DFT results

trigonal ordered Al0.25Ga0.75N (space group P3m1) by DFT-PBE => average electron effective mass 0.21 m_e
rhombohedral Ge1 O6 Sn1 Zn2 (space group R3), -0.8% (10-10) biaxial strain by DFT-PBEsol (remark: doubtful) => reciprocal of the direction-averaged inverse hole effective mass 2.695 m_e
rhombohedral Al3 Cd1 Ga1 O8 Zn1 (space group R3m), -1.5% (0001) biaxial strain by DFT (r2SCAN) (remark: without LO-TO splitting) => highest-frequency Γ mode without LO–TO splitting 836 1/cm
rhombohedral Co1 Pt1 Ru2 Si8 (space group R3m) by SevenNet-l3i5 (machine-learned potential) => cell volume per atom 14.6 Å³ per atom
tetragonal ordered Sc0.5Al0.5N (space group P4/mmm) by DFT-PBEsol (remark: without LO-TO splitting) => highest-frequency Γ mode without LO–TO splitting 633 1/cm
rhombohedral ordered Sc0.875In0.125N (space group R-3m) by PET-OMat-S (machine-learned potential) (remark: without LO-TO splitting) => highest-frequency Γ mode without LO–TO splitting 632 1/cm
hcp Ag (space group P63/mmc) by DFT-PBE => lowest ω_opt(Γ) (< 0 if imaginary) 61.75 1/cm
NiAs-type SnCu, pressurized to 9 GPa by r²SCAN+D3(BJ) => calculated electronic band gap 0.00 eV
monoclinic Cl2 Sb2 Sc1 Ta1 (space group P2/m), in the ScTaAs2Cl2 lattice by PBE+D3(BJ) => average nearest-neighbor distance ⟨dNN⟩ 2.583 Å, avg. NN distance at the Sb site (6 neighbors) 2.892 Å
tetragonal Si5 Sn1 (space group I-4m2), in the GeSi5 lattice by DFT-PBEsol => G_Hill 48.38 GPa, aggregate Young's modulus Y (VRH) 127.0 GPa, C11 180.1 GPa, C12 71.83 GPa, C13 88.01 GPa, C33 157.6 GPa
CaH2O2 (space group P-3m1) by rev-vdW-DF2 => reciprocal of the direction-averaged inverse hole effective mass 1.255 m_e, G_Hill 23.24 GPa, aggregate Young's modulus Y (VRH) 57.98 GPa, C11 106.2 GPa, C12 33.27 GPa [measured: shear modulus = 21.2 GPa (single crystal, Brillouin scattering), Young's modulus = 38 GPa, C11 = 102 GPa (single crystal, Brillouin scattering), C12 = 36.18 GPa (portlandite)]
hexagonal Al1 C4 Cr1 Ti6 (space group P-6m2), -0.5% (0001) biaxial strain by DFT-PBE => cell length a 3.043 Å, unit-cell edge length c 18.58 Å, ρ_calc 4.615 g cm⁻³, average nearest-neighbor distance ⟨dNN⟩ 2.223 Å, shortest Cr nearest-neighbour distance 2.800 Å, longest Cr–neighbour distance in the first coordination sphere 3.043 Å
rhombohedral As2 Nb3 V3 (space group R32), under uniaxial strain of +1.6% in the [11-20] direction by DFT (LDA) => strain energy Es 2.632 meV atom⁻¹, axial stress under uniaxial loading (tensile positive) 3.763 GPa
trigonal Cr1 Re2 (space group P-3m1), -2.4% (10-10) biaxial strain by DFT (LDA) => cell volume per atom 13.2 Å³ per atom
Hf2TiNbO8 (space group P2/m), on the lattice of Hf2TiVO8 by DFT-PBE => average nearest-neighbor distance ⟨dNN⟩ 1.999 Å, avg. NN distance at the Nb site (6 neighbors) 2.029 Å
rhombohedral graphite (C) (space group R-3m), +1.5% biaxial strain in the (0001) plane by DFT (LDA) => average in-plane stress (σxx + σyy)/2 (tensile > 0) 18.89 GPa